Relaxed structures from a DFT study of Co on Zr's site in Pb2ZrTiO6 (R3m)

They can include metastable forms and reference structures, such as a clean host or a free molecule. Learned potentials proposed many of the starting structures, and made any amorphous part.

A periodic cell (CoO78Pb26Ti13Zr12, charge +2, atomic moments summing to 2.8 μB), relaxed in r2SCAN:
130
Lattice="11.4679 -3.3105 4.7477 8.6009 1.6552 -9.4954 2.867 8.2762 9.4954" pbc="T T T"
O 9.98 2.431 -7.584
Ti 8.623 1.675 -6.231
O 7.179 0.819 -5.324
O 10.038 0.809 -5.299
O 8.612 3.301 -5.299
O 12.942 0.832 -5.223
Pb 11.37 3.347 -4.775
Zr 17.246 0.055 -3.923
Zr 11.486 -0.004 -3.845
Zr 8.55 4.964 -3.846
O 15.714 -0.855 -2.899
O 18.692 -0.945 -2.882
O 5.725 1.763 -2.873
O 10.107 4.08 -2.879
O 12.988 -0.919 -2.83
O 11.405 1.736 -2.823
O 17.144 1.751 -2.826
O 7.105 4.053 -2.78
O 12.805 4.073 -2.838
Pb 14.466 1.646 -2.425
Pb 8.634 1.651 -2.416
Pb 11.321 6.657 -2.442
Ti 5.648 3.393 -1.568
Ti 14.313 -1.641 -1.476
Ti 11.504 3.315 -1.52
Ti 17.212 3.315 -1.483
O 4.372 2.369 -0.565
O 9.954 2.471 -0.552
O 11.405 4.958 -0.57
O 17.198 4.987 -0.562
O 2.827 -0.019 -0.537
O 14.402 0.021 -0.547
O 8.702 0.071 -0.545
O 7.281 2.341 -0.516
O 12.864 2.486 -0.524
O 15.745 2.515 -0.534
O 18.647 2.505 -0.539
O 12.909 7.431 -0.537
O 10.059 7.511 -0.539
Pb 17.138 -0.047 -0.078
Pb 11.301 0.067 -0.114
Pb 5.87 0.172 -0.107
Pb 8.558 4.789 -0.097
Pb 14.389 4.959 -0.012
Pb 11.514 9.837 -0.014
Co 8.601 1.656 0.673
Zr 2.929 1.619 0.921
Zr 14.274 1.662 0.904
Zr 11.397 6.538 0.882
O 7.361 0.83 1.639
O 9.939 0.943 1.637
O 8.602 3.144 1.64
O 5.874 -1.482 1.916
O 11.389 -1.463 1.872
O 4.542 0.827 1.88
O 15.829 0.776 1.942
O 12.705 0.856 1.889
O 2.925 3.397 1.879
O 14.352 3.423 1.894
O 20.161 3.397 1.897
O 7.245 5.591 1.884
O 9.907 5.606 1.876
O 15.737 5.742 1.885
O 18.672 5.653 1.867
O 13.018 5.806 1.889
O 11.551 8.323 1.881
Pb 8.583 -1.336 2.238
Pb 11.189 3.109 2.236
Pb 14.484 -1.852 2.291
Pb 5.829 3.273 2.299
Pb 17.168 3.541 2.282
Pb 14.125 8.103 2.266
Pb 8.579 8.516 2.262
Ti 11.603 -0.063 3.304
Ti 5.635 -0.044 3.309
Ti 14.29 4.92 3.279
Ti 20.058 5.021 3.267
Ti 8.581 5.078 3.303
O 10.036 -0.771 4.147
O 7.224 -0.726 4.146
O 11.414 1.656 4.147
O 9.987 4.077 4.149
O 5.808 1.664 4.163
O 7.203 4.073 4.162
O 15.783 4.136 4.199
O 18.631 4.137 4.192
O 4.327 4.153 4.183
O 12.911 4.153 4.24
O 8.574 6.609 4.248
O 14.296 6.62 4.188
O 20.007 6.631 4.191
O 12.934 -0.808 4.259
O 17.204 1.579 4.27
Pb 8.534 1.701 4.674
Pb 11.555 6.64 4.717
Pb 17.247 6.582 4.737
Pb 5.671 6.665 4.745
Pb 14.356 1.68 4.765
Zr 5.704 3.309 5.616
Zr 11.434 3.307 5.602
Zr 17.243 3.291 5.644
Zr 8.65 8.277 5.632
O 9.94 2.421 6.644
O 12.934 2.374 6.625
O 7.25 2.473 6.637
O 15.656 2.495 6.635
O 5.815 5.086 6.613
O 12.825 7.387 6.626
O 7.04 7.528 6.632
O 17.281 5.046 6.657
O 11.46 5.066 6.654
O 4.351 7.413 6.653
O 10.142 7.438 6.685
Pb 11.536 0.091 7.065
Pb 8.498 4.872 7.061
Pb 14.36 4.939 7.067
Ti 14.355 1.662 8.015
Ti 5.708 6.584 8.027
Ti 11.457 6.578 7.974
O 12.934 0.777 8.929
O 7.179 5.794 8.939
O 12.947 5.827 8.916
O 18.706 5.88 8.92
O 14.323 3.307 8.954
O 10.096 5.807 8.986
O 15.829 5.761 8.975
Pb 11.452 3.327 9.483
Zr 14.299 5.027 10.404
Zr 8.616 5.061 10.39
O 12.801 4.107 11.382

A periodic cell (CoO36Pb12Ti6Zr5, charge +2, atomic moments summing to 2.8 μB), relaxed in r2SCAN with forces of up to 0.10 eV/Å left:
60
Lattice="5.7339 -6.621 -4.7477 -2.867 8.2762 -4.7477 5.7339 6.621 4.7477" pbc="T T T"
O 4.232 2.351 -7.669
Ti 2.926 1.671 -6.267
Pb 6.029 3.436 -5.489
O 2.785 3.238 -5.251
O 4.299 5.7 -5.327
O 7.042 5.651 -5.291
O 5.665 -1.751 -5.214
O 4.206 0.728 -5.229
O 1.342 5.702 -5.184
Pb 0.272 3.514 -5.129
Pb 3.114 -1.5 -4.961
Zr 8.668 4.992 -3.988
Zr 5.839 0.07 -3.902
Zr 2.975 5.027 -3.898
O 1.124 9.089 -2.945
O 4.23 -0.954 -2.821
O 7.2 -1.035 -2.829
O 1.373 3.964 -2.81
O 7.118 4.061 -2.778
O 8.466 6.627 -2.805
O 2.693 6.709 -2.788
O 4.127 9.023 -2.82
O 7.116 8.973 -2.758
O 4.228 3.984 -2.656
Pb 0.176 6.863 -2.674
Pb 5.92 -3.147 -2.634
O 5.573 1.622 -2.611
Pb 8.911 1.773 -2.606
Pb 6.051 6.78 -2.626
Pb 3.006 1.845 -2.521
Ti 5.885 3.372 -1.683
Ti 0.013 3.404 -1.618
Ti 2.94 -1.592 -1.525
Ti 8.61 -1.528 -1.474
Ti 3.019 8.192 -1.473
O 1.334 7.535 -0.563
O 2.719 9.878 -0.556
O 8.602 -0.051 -0.476
O 9.98 2.462 -0.5
O 7.163 7.374 -0.526
O 4.289 12.391 -0.521
O 2.773 -0.035 -0.41
O 1.374 2.261 -0.407
O 6.976 2.409 -0.4
O 5.581 4.829 -0.434
O 4.227 7.416 -0.403
O 3.975 2.318 -0.335
Pb 0.155 0.223 -0.249
Pb 5.614 0.383 -0.123
Pb 3.157 4.713 -0.116
Co 2.714 1.588 0.753
Zr 8.611 1.713 0.838
Zr 5.815 6.589 0.837
O 2.621 3.015 1.791
O 4.186 5.561 1.896
O 4.321 10.598 1.948
O 7.198 5.645 1.975
O 8.511 3.301 2.071
Pb 5.976 3.439 2.118
O 5.594 8.175 2.097

A periodic cell (CoO36Pb12Ti6Zr5, charge +4, atomic moments summing to 1 μB), relaxed in r2SCAN with forces of up to 0.13 eV/Å left:
60
Lattice="5.7339 -6.621 -4.7477 -2.867 8.2762 -4.7477 5.7339 6.621 4.7477" pbc="T T T"
Pb 3.011 1.678 -9.282
O 4.541 2.133 -7.73
O 1.714 2.625 -7.632
Ti 2.802 1.593 -6.125
O 4.216 0.649 -5.282
O 3.029 3.289 -5.316
O 7.046 5.533 -5.332
O 1.281 5.691 -5.191
O 4.304 5.933 -5.244
Pb 5.664 3.362 -5.142
Pb 0.095 3.3 -4.832
Zr 8.626 4.949 -3.951
Zr 5.73 0.063 -3.855
Zr 2.861 4.969 -3.84
O 1.41 9.402 -3.121
O 4.3 -1.01 -2.85
O 7.402 -0.799 -2.852
O 8.357 6.758 -2.868
O 1.477 3.818 -2.847
O 7.207 3.984 -2.789
O -1.254 4.236 -2.785
O 4.484 4.228 -2.848
O 2.673 6.763 -2.834
O 4.285 8.942 -2.767
O 5.585 1.69 -2.707
Pb 0.07 6.779 -2.584
Pb 5.679 -3.309 -2.512
Pb 8.615 1.707 -2.49
Pb 5.695 6.541 -2.49
Pb 2.853 1.665 -2.435
Ti -0.095 3.27 -1.595
Ti 5.844 3.392 -1.635
Ti 2.89 -1.589 -1.477
Ti 2.939 8.153 -1.403
Ti 8.647 -1.583 -1.345
O 5.913 4.969 -0.562
O 1.297 7.686 -0.557
O 9.088 -0.005 -0.502
O 3.167 0.077 -0.533
O 1.246 1.879 -0.457
O 9.953 2.741 -0.486
O 7.054 7.597 -0.475
O 3.056 9.917 -0.507
O 7.035 2.377 -0.449
O 3.811 2.842 -0.449
O 0.596 4.743 -0.417
O 4.1 7.171 -0.437
O 4.141 12.915 -0.375
Pb 5.585 0.068 -0.076
Pb 8.558 4.94 -0.024
Pb 2.706 4.636 0.245
Co 2.766 1.598 0.72
Zr 8.56 1.691 0.932
Zr 5.715 6.515 0.926
O 2.377 3.018 1.759
O 4.226 5.292 1.777
O 7.294 5.864 1.949
O 5.46 8.297 1.95
O 8.439 3.38 2.024
Pb 5.632 3.1 2.115

A periodic cell (CoO78Pb26Ti13Zr12, charge +4, atomic moments summing to 1 μB), relaxed in r2SCAN:
130
Lattice="11.4679 -3.3105 4.7477 8.6009 1.6552 -9.4954 2.867 8.2762 9.4954" pbc="T T T"
O 10.114 2.208 -7.65
Ti 8.635 1.67 -6.259
O 9.953 0.656 -5.287
O 15.711 0.736 -5.339
O 7.092 1.03 -5.322
O 8.82 3.299 -5.334
O 12.855 0.994 -5.223
Pb 11.405 3.451 -4.883
Zr 17.249 0.03 -3.919
Zr 8.581 4.973 -3.856
Zr 11.501 0.036 -3.822
O 18.81 -0.754 -2.867
O 17.023 1.755 -2.858
O 7.213 3.844 -2.875
O 10.25 4.269 -2.896
O 15.795 -0.96 -2.834
O 13.074 -0.775 -2.834
O 5.501 1.758 -2.826
O 12.944 3.917 -2.826
O 11.241 1.725 -2.719
Pb 8.615 1.702 -2.51
Pb 11.365 6.637 -2.487
Pb 14.507 1.656 -2.448
Ti 5.653 3.294 -1.594
Ti 11.606 3.377 -1.605
Ti 14.328 -1.615 -1.456
Ti 17.224 3.36 -1.507
O 8.898 0.1 -0.59
O 18.564 2.342 -0.562
O 11.675 4.979 -0.587
O 3.569 -0.001 -0.54
O 14.509 0.007 -0.49
O 6.967 1.882 -0.546
O 12.746 2.399 -0.454
O 15.712 2.625 -0.527
O 4.285 2.76 -0.464
O 9.557 2.878 -0.539
O 6.351 4.794 -0.473
O 9.887 7.189 -0.549
O 12.882 7.661 -0.475
Pb 17.261 0.042 -0.16
Pb 11.368 0.107 -0.084
Pb 14.348 4.935 -0.039
Pb 11.447 9.839 -0.037
Pb 5.799 0.022 0.117
Pb 8.5 4.708 0.167
Co 8.489 1.626 0.628
Zr 2.925 1.674 0.909
Zr 14.322 1.663 0.917
Zr 11.447 6.548 0.857
Zr 17.214 6.638 0.899
O 7.382 0.515 1.618
O 9.989 1.161 1.561
O 8.127 3.07 1.631
O 9.956 5.37 1.751
O 5.55 -1.46 1.857
O 11.297 -1.456 1.884
O 12.814 0.753 1.947
O 4.64 1.011 1.872
O 14.231 3.426 1.903
O 19.925 3.401 1.877
O 15.817 5.64 1.933
O 7.385 5.762 1.868
O 13.041 5.883 1.946
O 18.811 5.89 1.875
O 11.271 8.304 1.881
O 15.956 0.984 2.016
O 2.743 3.339 1.975
Pb 14.451 -1.807 2.231
Pb 8.651 -1.462 2.169
Pb 11.363 3.086 2.185
Pb 5.75 3.285 2.218
Pb 17.219 3.449 2.249
Pb 8.602 8.483 2.223
Pb 14.241 8.144 2.275
Ti 11.607 -0.09 3.317
Ti 14.311 4.928 3.294
Ti 20.055 4.977 3.277
Ti 5.681 -0.005 3.351
Ti 8.616 5.064 3.358
O 9.964 -0.67 4.14
O 12.881 -1.038 4.223
O 11.53 1.614 4.194
O 5.931 1.673 4.189
O 15.737 3.898 4.188
O 9.952 3.997 4.15
O 7.141 4.298 4.23
O 18.523 4.288 4.175
O 8.818 6.638 4.2
O 14.496 6.586 4.238
O 4.198 4.038 4.274
O 12.917 4.23 4.306
O 20.226 6.528 4.31
Pb 8.684 1.649 4.618
Pb 14.304 1.744 4.715
Pb 17.231 6.625 4.717
Pb 5.715 6.702 4.708
Pb 11.56 6.678 4.701
Zr 5.787 3.332 5.606
Zr 17.226 3.334 5.63
Zr 11.463 3.35 5.638
Zr 8.644 8.305 5.606
O 10.011 2.3 6.625
O 15.758 2.315 6.626
O 7.203 7.248 6.576
O 10.262 7.603 6.587
O 13.014 2.507 6.653
O 7.317 2.594 6.688
O 17.119 5.032 6.651
O 5.578 5.093 6.663
O 11.251 5.053 6.747
O 12.926 7.229 6.656
O 4.511 7.669 6.727
Pb 11.514 0.108 7.045
Pb 8.644 4.988 7.025
Pb 14.349 5.003 7.077
Ti 14.367 1.685 8.034
Ti 5.794 6.513 7.991
Ti 11.504 6.725 7.99
O 7.078 5.57 8.944
O 12.85 0.941 8.954
O 14.448 3.33 8.989
O 8.843 3.356 8.951
O 12.764 5.727 9.017
O 18.566 5.696 8.964
O 15.724 5.887 8.96
O 9.794 6.338 8.969
Pb 11.53 3.303 9.457
Zr 14.332 5.018 10.426
O 12.951 3.95 11.455

A periodic cell (CoO78Pb26Ti13Zr12, charge +4, atomic moments summing to 1 μB), relaxed in r2SCAN:
130
Lattice="11.4679 -3.3105 4.7477 8.6009 1.6552 -9.4954 2.867 8.2762 9.4954" pbc="T T T"
O 9.969 2.521 -7.594
Ti 8.612 1.68 -6.246
O 7.287 0.712 -5.283
O 10.146 0.971 -5.297
O 8.513 3.307 -5.334
O 13.022 0.724 -5.224
Pb 11.343 3.319 -4.878
Zr 17.228 0.019 -3.942
Zr 8.602 4.977 -3.878
Zr 11.47 -0.004 -3.84
O 12.914 -1.08 -2.88
O 18.668 -1.014 -2.876
O 15.632 -0.674 -2.858
O 17.321 1.738 -2.885
O 10.017 3.867 -2.92
O 6.973 4.246 -2.917
O 11.661 1.74 -2.799
O 12.725 4.279 -2.765
O 5.987 1.714 -2.714
Pb 14.468 1.59 -2.497
Pb 8.602 1.723 -2.505
Pb 11.45 6.685 -2.528
Ti 11.541 3.295 -1.595
Ti 5.618 3.411 -1.636
Ti 14.315 -1.647 -1.488
Ti 17.232 3.359 -1.546
O 14.108 0.019 -0.591
O 8.35 0.11 -0.598
O 15.865 2.315 -0.559
O 18.719 2.559 -0.602
O 7.68 2.978 -0.583
O 13.034 7.221 -0.555
O 10.265 7.657 -0.609
O 15.864 -2.297 -0.544
O 2.766 -0.038 -0.537
O 10.162 2.071 -0.537
O 4.467 2.34 -0.55
O 12.934 2.729 -0.48
O 10.863 4.873 -0.543
O 17.142 4.947 -0.522
Pb 5.823 0.061 -0.16
Pb 17.228 0.16 -0.208
Pb 14.458 5.019 -0.066
Pb 11.286 0.046 0.02
Pb 8.621 4.909 0.095
Co 8.672 1.753 0.628
Zr 14.282 1.69 0.838
Zr 11.475 6.601 0.845
Zr 2.953 1.633 0.901
O 7.236 1.324 1.475
O 9.798 0.66 1.646
O 9.045 3.238 1.593
O 12.633 0.949 1.82
O 20.349 3.409 1.825
O 7.186 5.379 1.834
O 9.793 5.846 1.82
O 11.586 -1.48 1.855
O 6 -1.445 1.859
O 15.737 0.594 1.867
O 4.468 0.738 1.916
O 3.063 3.41 1.883
O 14.567 3.375 1.919
O 12.937 5.603 1.862
O 15.661 5.898 1.863
O 11.666 8.315 1.885
O 18.614 5.542 1.993
Pb 8.648 -1.436 2.162
Pb 11.399 3.237 2.201
Pb 17.172 3.392 2.222
Pb 8.59 8.443 2.223
Pb 14.384 -1.783 2.268
Pb 5.771 3.259 2.263
Pb 14.205 8.219 2.268
Ti 14.34 4.965 3.245
Ti 20.172 4.975 3.236
Ti 5.656 -0.058 3.305
Ti 11.583 -0.025 3.311
Ti 8.598 5.052 3.341
O 10.132 -0.93 4.136
O 7.317 -0.655 4.095
O 11.348 1.661 4.144
O 13.013 -0.7 4.216
O 5.728 1.649 4.181
O 16.996 1.641 4.17
O 7.283 3.99 4.178
O 4.374 4.264 4.202
O 10.111 4.263 4.153
O 15.982 4.312 4.17
O 8.444 6.613 4.232
O 14.224 6.641 4.161
O 19.069 3.562 4.252
O 13.075 4.053 4.258
O 19.9 6.452 4.323
Pb 8.586 1.672 4.628
Pb 14.349 1.678 4.702
Pb 17.19 6.589 4.698
Pb 5.734 6.652 4.706
Pb 11.487 6.659 4.699
Zr 5.736 3.305 5.62
Zr 11.481 3.335 5.608
Zr 17.219 3.27 5.608
Zr 8.626 8.363 5.623
O 12.91 2.294 6.623
O 9.912 2.536 6.623
O 15.641 2.592 6.637
O 17.502 5.033 6.582
O 5.939 5.077 6.605
O 10.027 7.244 6.636
O 12.737 7.547 6.615
O 7.01 7.585 6.63
O 7.201 2.344 6.654
O 11.658 5.062 6.679
O 4.295 7.308 6.666
Pb 11.493 0.066 7.007
Pb 8.598 4.988 7.041
Pb 14.291 4.978 7.015
Ti 14.361 1.653 7.994
Ti 5.769 6.585 8.009
Ti 11.427 6.694 7.975
O 13.007 0.677 8.909
O 14.156 3.332 8.949
O 7.284 5.889 8.922
O 15.907 5.631 8.954
O 10.178 5.7 8.992
O 13.04 6.127 8.958
Pb 11.467 3.291 9.428
Pb 2.913 8.263 9.44
Zr 8.673 5.022 10.425
Zr 14.34 4.984 10.359
O 12.74 4.256 11.386

A periodic cell (CoO36Pb12Ti6Zr5, charge +4, atomic moments summing to 1 μB), relaxed in r2SCAN with forces of up to 0.16 eV/Å left:
60
Lattice="5.7339 -6.621 -4.7477 -2.867 8.2762 -4.7477 5.7339 6.621 4.7477" pbc="T T T"
O 4.511 2.281 -7.835
O 1.612 2.66 -7.585
Ti 2.781 1.588 -6.176
O 3.099 3.283 -5.36
O 5.991 -1.756 -5.282
O 4.2 0.633 -5.349
O 7.036 5.564 -5.296
O 4.266 5.834 -5.301
O 1.271 5.613 -5.188
Pb 5.695 3.287 -4.916
Pb 2.915 -1.596 -4.821
Zr 5.74 -0.095 -3.879
Zr 2.925 4.945 -3.881
Zr 8.612 5.001 -3.939
O 1.401 9.28 -3.029
O 4.368 -1.197 -2.862
O 1.706 3.496 -2.856
O 8.386 6.753 -2.877
O 7.357 -0.787 -2.815
O 1.819 -0.284 -2.815
O 5.108 1.646 -2.821
O 7.185 3.876 -2.8
O -1.188 4.258 -2.85
O 4.51 4.31 -2.797
O 2.655 6.696 -2.815
O 4.245 8.935 -2.79
Pb 5.919 -3.441 -2.538
Pb 8.605 1.689 -2.483
Pb 5.728 6.596 -2.513
Pb 0.057 6.898 -2.537
Pb 2.91 1.637 -2.23
Ti -0.124 3.333 -1.553
Ti 2.913 -1.76 -1.498
Ti 5.797 3.39 -1.522
Ti 8.6 -1.547 -1.407
Ti 2.95 8.189 -1.406
O 3.186 0.115 -0.549
O 1.432 2.093 -0.545
O 7.004 2.288 -0.545
O 4.057 2.603 -0.512
O 9.939 2.668 -0.507
O 5.9 4.924 -0.464
O 4.219 7.302 -0.461
O 1.331 7.626 -0.508
O 7.059 7.604 -0.518
O 3.007 9.915 -0.532
O 4.204 12.73 -0.492
O 8.784 -0.024 -0.448
Pb 5.617 0.087 -0.076
Pb 2.866 4.795 -0.092
Pb 5.794 9.859 -0.084
Pb 0.105 0.07 -0.021
Co 2.852 1.618 0.711
Zr 8.542 1.691 0.935
Zr 5.718 6.591 0.969
O 2.62 3.105 1.656
O 8.246 3.477 1.942
O 4.331 5.458 1.947
O 5.395 8.316 1.955
Pb 5.457 3.114 2.211

A periodic cell (CoO78Pb26Ti13Zr12, charge +4, atomic moments summing to 1 μB), relaxed in r2SCAN:
130
Lattice="11.4679 -3.3105 4.7477 8.6009 1.6552 -9.4954 2.867 8.2762 9.4954" pbc="T T T"
O 10.093 2.262 -7.612
Ti 8.612 1.65 -6.263
O 9.928 0.613 -5.35
O 7.046 1.023 -5.386
O 15.721 0.775 -5.305
O 8.829 3.289 -5.336
O 12.831 1.018 -5.181
Pb 11.375 3.341 -4.864
Zr 11.458 -0.065 -3.858
Zr 17.234 0.04 -3.913
Zr 8.627 4.931 -3.861
O 18.834 -0.732 -2.906
O 7.568 -0.206 -2.875
O 10.803 1.682 -2.868
O 5.419 1.792 -2.882
O 12.897 3.799 -2.865
O 10.281 4.31 -2.863
O 15.818 -1.018 -2.85
O 13.065 -0.713 -2.811
O 17.067 1.736 -2.81
O 7.48 3.515 -2.794
Pb 14.454 1.675 -2.451
Pb 11.416 6.733 -2.485
Pb 8.627 1.653 -2.243
Ti 5.622 3.33 -1.561
Ti 14.316 -1.634 -1.47
Ti 17.223 3.316 -1.477
Ti 11.518 3.384 -1.54
O 3.072 0.009 -0.57
O 8.925 0.148 -0.569
O 7.091 2.041 -0.566
O 12.75 2.283 -0.568
O 9.766 2.662 -0.584
O 9.973 7.298 -0.57
O 14.551 -0.022 -0.498
O 18.537 2.33 -0.481
O 15.689 2.617 -0.539
O 4.259 2.654 -0.537
O 11.614 4.892 -0.508
O 12.863 7.555 -0.53
Pb 17.147 0.006 -0.182
Pb 11.398 0.101 -0.08
Pb 8.606 4.898 -0.116
Pb 5.937 0.034 0.04
Pb 14.384 5.03 -0.025
Co 8.62 1.645 0.703
Zr 2.928 1.624 0.904
Zr 14.316 1.684 0.894
Zr 11.417 6.581 0.883
O 8.333 3.104 1.589
O 7.477 0.613 1.669
O 10.065 1.082 1.655
O 5.685 -1.476 1.909
O 11.308 -1.506 1.897
O 12.838 0.737 1.927
O 4.623 0.96 1.855
O 16.035 0.998 1.888
O 19.888 3.334 1.911
O 2.721 3.379 1.916
O 14.202 3.438 1.901
O 10.001 5.509 1.894
O 7.332 5.747 1.929
O 15.803 5.675 1.906
O 18.808 5.844 1.872
O 13.062 5.936 1.927
O 11.312 8.35 1.858
Pb 8.666 -1.43 2.218
Pb 11.31 3.178 2.244
Pb 14.215 8.151 2.241
Pb 8.571 8.462 2.233
Pb 14.386 -1.798 2.252
Pb 5.853 3.269 2.274
Pb 17.191 3.455 2.27
Ti 5.652 -0.042 3.348
Ti 11.585 -0.045 3.308
Ti 14.309 4.92 3.279
Ti 20.067 4.999 3.267
Ti 8.621 5.094 3.332
O 9.964 -0.659 4.141
O 5.93 1.668 4.144
O 9.937 3.953 4.139
O 17.485 1.589 4.17
O 11.563 1.659 4.202
O 4.231 4.017 4.214
O 15.707 4.007 4.205
O 7.155 4.197 4.195
O 18.571 4.283 4.215
O 14.471 6.618 4.223
O 20.234 6.574 4.242
O 12.85 -0.926 4.264
O 12.843 4.308 4.263
O 8.818 6.59 4.325
Pb 8.593 1.684 4.639
Pb 11.567 6.635 4.605
Pb 14.298 1.672 4.742
Pb 5.724 6.627 4.728
Pb 17.229 6.552 4.724
Zr 5.729 3.289 5.62
Zr 11.429 3.324 5.633
Zr 17.256 3.252 5.626
Zr 8.612 8.354 5.614
O 15.742 2.327 6.628
O 13.016 2.565 6.638
O 5.646 5.044 6.638
O 17.065 5.035 6.62
O 12.94 7.137 6.639
O 7.213 7.3 6.644
O 4.466 7.536 6.636
O 10.008 2.327 6.67
O 7.301 2.541 6.658
O 11.153 5.154 6.657
Pb 11.499 0.006 7.034
Pb 8.5 4.905 7.026
Pb 14.477 4.858 7.003
Ti 11.547 6.57 7.939
Ti 14.362 1.635 8.016
Ti 5.756 6.596 8.03
O 14.463 3.303 8.949
O 18.579 5.673 8.939
O 15.727 5.878 8.948
O 9.898 6.196 8.908
O 12.849 0.921 8.969
O 8.763 3.341 8.953
O 7.08 5.649 8.972
O 12.753 5.696 9.001
Pb 2.871 8.232 9.448
Pb 11.503 3.228 9.472
Zr 8.643 5.012 10.385
Zr 14.332 5.003 10.384
O 12.932 3.899 11.382

A periodic cell (CoO36Pb12Ti6Zr5, charge +4, net moment 1 μB), relaxed in HSE06 with forces of up to 0.19 eV/Å left:
60
Lattice="5.7339 -6.621 -4.7477 -2.867 8.2762 -4.7477 5.7339 6.621 4.7477" pbc="T T T"
O 4.369 2.783 -7.627
Ti 2.778 1.649 -6.113
O 4.342 0.881 -5.439
O 4.353 5.634 -5.344
O 7.108 5.689 -5.311
O 1.49 6.047 -5.299
O 5.529 -1.797 -5.092
O 2.739 3.209 -5.12
Pb 5.597 3.437 -5.052
Pb 2.867 -1.579 -4.839
Pb 0.092 3.2 -4.759
Pb 5.887 -6.139 -4.466
Zr 8.614 4.99 -4.02
Zr 5.789 0.135 -3.922
Zr 2.854 5.013 -3.825
O 8.762 6.943 -3.256
O 1.259 9.114 -3.167
O 3.155 -3.157 -2.896
O 0.7 1.595 -2.918
O 5.959 1.873 -2.908
O 4.448 4.184 -2.883
O 7.126 -0.954 -2.812
O 3.967 -0.243 -2.806
O 2.992 6.801 -2.836
O 7.303 9.088 -2.808
O 1.312 4.237 -2.706
O 7.166 4.33 -2.673
O 4.205 9.186 -2.71
Pb 5.687 6.501 -2.551
Pb 0.026 7.062 -2.641
Pb 5.872 -3.191 -2.488
Pb 8.649 1.657 -2.461
Pb 2.648 1.346 -2.166
Ti 5.909 3.368 -1.703
Ti 2.76 -1.897 -1.544
Ti 0.018 3.498 -1.52
Ti 8.598 -1.539 -1.401
Ti 3.005 8.203 -1.351
O 4.043 2.164 -0.752
O 10.338 1.946 -0.612
O 7.268 7.212 -0.619
O 1.451 7.399 -0.606
O 2.22 0.013 -0.452
O 7.255 2.55 -0.534
O 5.553 4.864 -0.488
O 2.701 9.881 -0.518
O 4.489 12.084 -0.526
O 8.483 -0.114 -0.361
O 1.478 2.49 -0.447
O 4.349 7.574 -0.341
Pb 5.602 0.027 -0.117
Pb 2.852 4.788 -0.101
Co 2.801 1.714 0.693
Zr 8.527 1.64 0.944
Zr 5.721 6.386 0.91
O 3.054 3.235 1.606
O 7.19 5.496 1.908
O 4.151 5.795 2.006
O 4.328 10.424 1.989
Pb 5.396 3.033 2.145

A periodic cell (CoO36Pb12Ti6Zr5, charge +3), relaxed in HSE06:
60
Lattice="5.7339 -6.621 -4.7477 -2.867 8.2762 -4.7477 5.7339 6.621 4.7477" pbc="T T T"
O 4.346 2.648 -7.78
Pb 3.096 4.768 -7.232
Ti 2.759 1.607 -6.191
O 7.272 5.693 -5.51
O 4.371 0.939 -5.412
O 2.871 3.31 -5.262
O 4.437 5.681 -5.35
O 1.515 5.909 -5.326
O 5.622 -1.781 -5.14
Pb 2.992 -1.545 -4.825
Pb 5.491 3.312 -4.849
Zr 5.889 0.051 -3.941
Zr 2.797 4.994 -3.867
Zr 8.602 5.005 -3.88
O 5.95 1.843 -2.97
O 1.317 9.106 -3.03
O 3.048 -3.027 -2.927
O 4.084 -0.278 -2.895
O 4.383 4.178 -2.882
O 3.059 6.848 -2.912
O 8.65 6.784 -2.9
O 7.196 -0.94 -2.775
O 1.296 4.177 -2.825
O 7.067 4.287 -2.765
O 7.212 9.151 -2.773
O 3.928 9.631 -2.804
O 1.546 -0.706 -2.691
Pb -0.134 7.14 -2.663
Pb 8.75 1.759 -2.481
Pb 5.692 6.317 -2.508
Pb 2.242 10.944 -2.287
Pb 2.723 1.195 -2.168
Ti 5.833 3.22 -1.593
Ti -0.051 3.45 -1.561
Ti 8.526 -1.468 -1.46
Ti 2.816 -1.853 -1.441
Ti 2.953 8.092 -1.441
O 4.243 2.2 -0.804
O 1.588 2.32 -0.729
O 7.191 2.533 -0.603
O 1.514 7.334 -0.628
O 10.072 2.4 -0.55
O 5.571 4.881 -0.48
O 7.273 7.382 -0.467
O 4.37 7.509 -0.545
O 2.703 9.835 -0.475
O 4.429 12.224 -0.503
O 2.795 -0.073 -0.405
O 8.522 -0.046 -0.375
Pb 5.575 0.032 -0.153
Pb 3.061 4.718 -0.151
Pb 0.051 0.191 -0.006
Pb 5.781 9.827 -0.02
Co 2.89 1.602 0.611
Zr 8.611 1.765 0.905
Zr 5.696 6.519 0.943
O 3.208 3.188 1.555
O 5.785 8.358 1.828
O 4.119 5.815 1.908
O 4.295 10.617 1.957
